DFT results

Calculations on Ca13Mg8O42Te7 [R3, No. 146] with DFT (r2SCAN) (remark: without LO-TO splitting) yield a maximum zone-center phonon frequency (no LO-TO splitting) of 785 cm-1.

With r2SCAN+rVV10, we obtain for Ba2I6Pb [Immm, No. 71] (remark: without LO-TO splitting) a maximum zone-center phonon frequency (no LO-TO splitting) of 100 cm-1.

Calculations on S2SeTl2 [Imm2, No. 44] with DFT (r2SCAN) (remark: without LO-TO splitting) yield a maximum zone-center phonon frequency (no LO-TO splitting) of 349 cm-1.

Calculations on Nd2O2Se3Ti [C2221, No. 20] with DFT (r2SCAN) (remark: without LO-TO splitting) yield a maximum zone-center phonon frequency (no LO-TO splitting) of 597 cm-1.

With r2SCAN+rVV10, we obtain for Ba2GeBr6 [P31m] (remark: without LO-TO splitting) a maximum zone-center phonon frequency (no LO-TO splitting) of 209 cm-1.

Calculations on BiNaO6Sr3 [R-3c, No. 167] with DFT (r2SCAN) (remark: without LO-TO splitting) yield a maximum zone-center phonon frequency (no LO-TO splitting) of 597 cm-1.

With DFT (r2SCAN), we obtain for LuS2Tl [R-3m, No. 166] (remark: without LO-TO splitting) a maximum zone-center phonon frequency (no LO-TO splitting) of 283 cm-1.

With DFT (r2SCAN), we obtain for BaO [R3m, No. 160] (remark: without LO-TO splitting) a maximum zone-center phonon frequency (no LO-TO splitting) of 487 cm-1. In experiments on BaO (Fm-3m), the highest zone-centre phonon is 146 cm⁻¹ (infrared TO mode).

With DFT (r2SCAN), we obtain for ordered BaHf0.5Zr0.5O3 [P4/mmm, No. 123] (remark: without LO-TO splitting) a maximum zone-center phonon frequency (no LO-TO splitting) of 727 cm-1.

Calculations on Cl3OW [Immm, No. 71] with DFT (r2SCAN) (remark: without LO-TO splitting) yield a maximum zone-center phonon frequency (no LO-TO splitting) of 440 cm-1.

Calculations on CdP2Si [Pca21, No. 29] with r2SCAN+rVV10 (remark: without LO-TO splitting) yield a maximum zone-center phonon frequency (no LO-TO splitting) of 502 cm-1.

With r2SCAN+rVV10, we obtain for Cs2TeSe2 [Cmc21] (remark: without LO-TO splitting) a maximum zone-center phonon frequency (no LO-TO splitting) of 219 cm-1.

With DFT (r2SCAN), we obtain for LaN2OTa [I212121, No. 24] (remark: without LO-TO splitting) a maximum zone-center phonon frequency (no LO-TO splitting) of 959 cm-1.

Calculations on CaGeP2S6 [Pc, No. 7] with r2SCAN+rVV10 (remark: without LO-TO splitting) yield a maximum zone-center phonon frequency (no LO-TO splitting) of 627 cm-1.

With DFT (r2SCAN), we obtain for Os4GeSi3 [R3] (remark: without LO-TO splitting) a maximum zone-center phonon frequency (no LO-TO splitting) of 472 cm-1.

With DFT (r2SCAN), we obtain for Al6O16Sr4W [I-4, No. 82] (remark: without LO-TO splitting) a maximum zone-center phonon frequency (no LO-TO splitting) of 980 cm-1.